Calculated properties

Formula, Symmetry, System, measured, Method, Remark, Result
ZrS2 (zirconium disulfide), P4_2/nmc, -, "ZrS2 (P-3m1): electronic permittivity = 9.23 (in the basal plane, infrared reflectivity), refractive index = 1.74 (along c)", r²SCAN, doubtful, "mean high-frequency relative permittivity 11.51; n_avg (long-wavelength limit, mean over directions) 3.393"
Ge2SbAsTe5, P3m1, -, -, HSE06@PBE, "doubtful: the step to a band edge, which was taken from another method's bands, may not hold here", theoretical E_g 0.33 eV
PdNi3Si4, Pm, -, -, GGA-PBEsol, -, K_0 181 GPa
NaNbSe3, R3c, -, -, GGA-PBEsol, doubtful, "mean high-frequency relative permittivity 20.82; n_avg (long-wavelength limit, mean over directions) 4.563"
CoCu3, P-6m2, -, -, GGA-PBE, -, total magnetic moment per atom 0.40 μB/atom
Ta6CN2, P312, biaxially strained by +1.6% in the (10-10) plane, -, BLYP, -, mean density of states in a window of roughly ±0.2 eV centred on E_F 0.310 states/eV per atom; E_strain 10.39 meV per atom; direction-averaged in-plane stress σ_ip (positive for tension) 7.010 GPa
GaAlP2, P3m1, +1.5% uniaxial strain along [11-20], -, GGA-PBE, -, ⟨ε_⊥⟩ -0.342 %
SbSBr (antimony sulfobromide), Pnma, +2.25% biaxial (001) strain at constant perpendicular cell length, unstrained SbSBr (Pnma): band gap = 2.22 eV, LDA (VWN), -, theoretical smallest valence-to-conduction band gap at the same k-point 1.650 eV
ordered Si0.5Ge0.5, P3m1, biaxially strained by -0.8% in the (0001) plane, -, GGA-PBEsol, -, lowest optical phonon frequency at Γ (imaginary shown as negative) 53.29 1/cm
NaBiTi2O6 (sodium bismuth titanate), P4/mmm, -, -, GGA-PBEsol, -, lowest optical phonon frequency at Γ (imaginary shown as negative) -164.4 1/cm
HfWTa2Si4, Pm, -, -, GGA-PBE, -, atomic volume 15.6 Å³/atom
β-molybdenum disilicide, P6_222, -, -, HSE, -, theoretical smallest valence-to-conduction band gap at the same k-point 1.108 eV